{"compound": "NbZrCSi", "space_group": "P-3m1", "method": "r2SCAN+D3(BJ)-ATM", "volume [Å^3/atom]": 14.9}
{"compound": "Zr2Ru3Si", "space_group": "R-3m", "method": "PET-OMat-S (machine-learned potential)", "volume [Å^3/atom]": 16.2}
{"compound": "lithium cadmium borate (LiCdBO3)", "space_group": "P-1", "method": "DFT-PBEsol", "volume [Å^3/atom]": 10.9, "lab value": "volume 10.99 Å³/atom (diffraction)"}
{"compound": "AlCu2Co2", "space_group": "I4/mmm", "method": "DFT-HSE06", "remark": "doubtful", "volume [Å^3/atom]": 12.7}